According to r2SCAN0, ZnCr$_{2}$O$_{4}$ (#227) has a G$_{iso}$ of 89.3 GPa, an aggregate Young's modulus of 235 GPa, an aggregate Poisson's ratio of 0.317, a stiffness matrix element C11 of 305 GPa, a stiffness matrix element C12 of 169 GPa and a stiffness matrix element C13 of 169 GPa.
According to revTPSS, L12 ZrRh3 (Pm-3m) has a G$_{iso}$ of 130 GPa, an aggregate Young's modulus of 330 GPa, an aggregate Poisson's ratio of 0.270, a stiffness matrix element C11 of 360 GPa, a stiffness matrix element C12 of 179 GPa and a stiffness matrix element C13 of 179 GPa.
At the optB88-vdW level, forsterite (Mg$_{2}$SiO$_{4}$) (#62) shows a G$_{iso}$ of 78.9 GPa, an aggregate Young's modulus of 195 GPa, an aggregate Poisson's ratio of 0.239, a stiffness matrix element C11 of 195 GPa, a stiffness matrix element C12 of 70.0 GPa and a stiffness matrix element C13 of 65.0 GPa. When it is measured, the shear modulus is 81.6 GPa (300 K, isotropic average), the Young's modulus is 198 GPa (296 K, from the bulk modulus and Poisson's ratio measured by Chung) and the Poisson's ratio is 0.247 (forsterite, polycrystal, 298 K, nonporous synthetic aggregate).
According to vdW-DF-cx, B2 NiAl (#221) has a G$_{iso}$ of 77.6 GPa, an aggregate Young's modulus of 202 GPa, an aggregate Poisson's ratio of 0.302, a stiffness matrix element C11 of 222 GPa, a stiffness matrix element C12 of 144 GPa and a stiffness matrix element C13 of 144 GPa. Measurements on it find a shear modulus of 71.5 GPa (polycrystal, 295 K), a Young's modulus of 206 GPa (B2), a Poisson's ratio of 0.307, a C11 of 204.6 GPa (single crystal) and a C12 of 137 GPa.
According to PBE0, CuSiO$_{3}$·H$_{2}$O (#148) has a G$_{iso}$ of 45.3 GPa, an aggregate Young's modulus of 118 GPa, an aggregate Poisson's ratio of 0.301, a stiffness matrix element C11 of 160 GPa, a stiffness matrix element C12 of 72.4 GPa and a stiffness matrix element C13 of 61.8 GPa.
At the PBE0 level, 2H-ZnS shows a G$_{iso}$ of 34.4 GPa, an aggregate Young's modulus of 89.6 GPa, an aggregate Poisson's ratio of 0.303, a stiffness matrix element C11 of 124 GPa, a stiffness matrix element C12 of 56.4 GPa and a stiffness matrix element C13 of 44.1 GPa. Measurements on it find a shear modulus of 33.3 GPa (single crystal), a Young's modulus of 87.3 GPa (single crystal), a Poisson's ratio of 0.31 (single crystal), a C11 of 124 GPa (wurtzite (2H), single crystal, 298 K), a C12 of 66.3 GPa and a C13 of 46 GPa (single crystal, ultrasonic).
At the r2SCAN+rVV10 level, δ-AlO(OH) (#31) shows a G$_{iso}$ of 152 GPa, an aggregate Young's modulus of 355 GPa, an aggregate Poisson's ratio of 0.170, a stiffness matrix element C11 of 440 GPa, a stiffness matrix element C12 of 74.9 GPa and a stiffness matrix element C13 of 103 GPa. As measured, it has a shear modulus of 145.2 GPa (single crystal, Brillouin scattering).
At the RPBE level, grossular (Ca$_{3}$Al$_{2}$Si$_{3}$O$_{12}$) shows a G$_{iso}$ of 91.0 GPa, an aggregate Young's modulus of 225 GPa, an aggregate Poisson's ratio of 0.234, a stiffness matrix element C11 of 266 GPa, a stiffness matrix element C12 of 78.4 GPa and a stiffness matrix element C13 of 78.4 GPa. As measured, it has a shear modulus of 107 GPa (grossular garnet), a Poisson's ratio of 0.237 (grossular garnet, 300 K, isotropic average from elastic moduli), a C11 of 318.9 GPa (grossular garnet, single crystal, 300 K) and a C12 of 92.2 GPa (grossular garnet, single crystal, 300 K).
At the r2SCAN+D3 level, cubic BAs (F-43m) shows a G$_{iso}$ of 140 GPa, an aggregate Young's modulus of 317 GPa, an aggregate Poisson's ratio of 0.134, a stiffness matrix element C11 of 295 GPa, a stiffness matrix element C12 of 69.2 GPa and a stiffness matrix element C13 of 69.2 GPa. In the lab, it shows a shear modulus of 128 GPa (cubic), a Young's modulus of 388 GPa (cubic, single crystal), a Poisson's ratio of 0.22 (cubic), a C11 of 291 GPa (single crystal, 295 K, picosecond interferometry) and a C12 of 79.5 GPa (cubic, single crystal, 298 K).
At the HSE06 level, Sr2Co2O5 (Ima2) shows a G$_{iso}$ of 51.7 GPa, an aggregate Young's modulus of 133 GPa, an aggregate Poisson's ratio of 0.287, a stiffness matrix element C11 of 152 GPa, a stiffness matrix element C12 of 82.1 GPa and a stiffness matrix element C13 of 67.2 GPa.
According to vdW-DF2, Os (#194) has a G$_{iso}$ of 210 GPa, an aggregate Young's modulus of 517 GPa, an aggregate Poisson's ratio of 0.232, a stiffness matrix element C11 of 590 GPa, a stiffness matrix element C12 of 176 GPa and a stiffness matrix element C13 of 177 GPa. In the lab, it shows a shear modulus of 275.2 GPa (single crystal, Hill average of measured single-crystal constants), a Young's modulus of 620 GPa (hexagonal, 298 K), a Poisson's ratio of 0.25 (hcp, 298 K, annealed), a C11 of 749.5 GPa (single crystal, 300 K), a C12 of 229.9 GPa (single crystal, 300 K) and a C13 of 217.8 GPa (single crystal, 300 K).
According to RPBE, pyrite-type RuO$_{2}$ has a G$_{iso}$ of 142 GPa, an aggregate Young's modulus of 361 GPa, an aggregate Poisson's ratio of 0.268, a stiffness matrix element C11 of 434 GPa, a stiffness matrix element C12 of 172 GPa and a stiffness matrix element C13 of 172 GPa.